HSE06 run on cubic MnZrF6 finished: calculated band-gap energy = 5.5 eV
r²SCAN run on Na2BO2(OH) (space group Pnma) finished: bulk modulus B0 = 53 GPa
r²SCAN run on Fe8Co2Cu (space group C2/m), (001)-oriented surface finished: WF = 4.1 eV
diffusion Monte Carlo on cohesion (with LDA's fixed nodes, against r2SCAN) run on Sr3B2N4 (space group Pm-3m) finished: cohesive energy correction ΔE_coh from diffusion quantum Monte Carlo = -0.08 eV atom⁻¹
r2SCAN+rVV10 run on AgCdInSe3 (space group Cm) finished: theoretical density = 5.67 g/cm^3, energy above the convex hull of competing phases = 14 meV per atom, cohesive energy of the solid = 3.10 eV atom⁻¹
r²SCAN run on CuPN2 (space group I-42d) finished: theoretical density = 5.32 g/cm^3, energy above the convex hull of competing phases = 16 meV per atom, cohesive energy of the solid = 4.48 eV atom⁻¹
r²SCAN run on In3O4 (space group Fd-3m) finished: net magnetic moment μ = 0.0 μB per atom
r²SCAN run on ordered Mg0.25Zn0.75Se (space group I-42m) finished: bulk modulus B0 = 61 GPa
PBEsol with the coupling to phonons run on CaCoNiSi2 (space group I-4m2) finished: γ = 9.97 mJ/(mol K²)
r²SCAN run on Nb3Ge (space group P42/n), no spin finished: formation energy per atom = -0.4 eV atom⁻¹
r²SCAN run on Mn5Ga2Al (space group I4/mmm) finished: formation energy per atom = -0.2 eV atom⁻¹
r²SCAN run on HfVW (space group Imma), (031)-oriented surface finished: WF = 3.6 eV
r²SCAN run on VCoB3 (space group Cmcm), (170)-oriented surface, NSP calculation finished: WF = 4.9 eV
diffusion Monte Carlo on cohesion (with LDA's fixed nodes) run on CaSbF5 (space group Pbcm) finished: DMC atomization energy per atom = 4.49 eV atom⁻¹
r²SCAN run on Au7ZnAl2 (space group I4/mmm) finished: theoretical density = 14.07 g/cm^3, energy above the convex hull of competing phases = 19 meV per atom, cohesive energy of the solid = 3.47 eV atom⁻¹, density of states at the Fermi level = 0.29 per eV per atom
r²SCAN run on ThSc2 (space group R-3m), (10-17)-oriented surface finished: surface energy γ = 1.2 J/m^2
HSE06 run on BaSrAl4O8 (space group P21) finished: calculated band-gap energy = 6.0 eV
r2SCAN+rVV10 run on chalcopyrite CdSnP2 (space group I-42d) finished: cell volume per atom = 25 A^3/atom
r²SCAN run on Sc2Se2S (space group Fddd) finished: theoretical density = 4.01 g/cm^3, energy above the convex hull of competing phases = 5 meV per atom, cohesive energy of the solid = 5.25 eV atom⁻¹
r2SCAN+rVV10 run on Sr3Si2As4 (space group C2/c) finished: calculated band-gap energy = 1.2 eV
r2SCAN+DMFT at 600 K run on LaCu7O12 (space group Im-3) finished: smaller of the magnetic-ion shares of the valence and conduction band edge states in DMFT, taken as 0 when no gap exists or a wide band sets it = 0.00 %
HSE06 run on CaTiGeO5 (space group C2/c) finished: calculated band-gap energy = 4.5 eV
HSE06 run on Ga2GeO5 (space group Pnnm) finished: net magnetic moment μ = 0.0 μB per atom
r²SCAN run on Ni8PdS8 (space group Fm-3m) finished: bulk modulus B0 = 103 GPa
r2SCAN+rVV10 run on ordered MgTe0.25Se0.75 (space group R3m) finished: theoretical density = 3.45 g/cm^3, energy above the convex hull of competing phases = 37 meV per atom, cohesive energy of the solid = 3.56 eV atom⁻¹
r²SCAN run on Sc3RhAl3Si2 (space group P-62m) finished: calculated band-gap energy = 0.0 eV
r²SCAN run on MgB2O4 (space group I-4) finished: net magnetic moment μ = 0.0 μB per atom
r²SCAN run on Pb8Te (space group I4/mmm), (211) surface finished: WF = 3.9 eV
r²SCAN run on Y7ScO12 (space group C2/c) finished: rigidity modulus = 67 GPa, E = 176 GPa
PBEsol+DMFT at 600 K, paramagnetic run on perovskite RbMnF3 (space group Pm-3m) finished: largest equal-time local moment along one axis in DMFT = 4.92 Bohr magnetons, largest screened local moment along one axis from paramagnetic DMFT = 4.91 Bohr magnetons, DMFT band gap in the paramagnetic phase = 6.26 eV
r²SCAN run on SrNiAl4Si2 (space group P4/mmm) finished: bulk modulus B0 = 91 GPa
HSE06 run on pyrochlore Gd2Sn2O7 finished: calculated Eg (direct) = 4.53 eV; vs expt.: band gap 4.9 eV (experimental value quoted from Pei et al.)